compound	symmetry	system	measured	functional	result
monoclinic Ge6SSe2Te3	C2	-	-	HSE06@PBE	calculated direct band gap 0.608 eV
cubic NbN	Fm-3m	pressurized to 7.5 GPa	NbN (Fm-3m) at ambient pressure: band gap 0 eV (a metal, no gap)	DFT (r2SCAN)	calculated electronic band gap 0.00 eV
InAlPSb	Pmm2	+2% biaxial strain in the (001) plane	-	revPBE+D3(BJ)	lowest zone-centre optic mode frequency (negative when imaginary) 59.20 cm^-1
monoclinic MoCrO6	P21/m	-2.25% biaxial strain parallel to (001), zero out-of-plane strain	-	rev-vdW-DF2	average nearest-neighbour interatomic distance 1.704 Å; shortest Mo nearest-neighbour distance 1.684 Å; longest Mo bond length in the first coordination shell 1.897 Å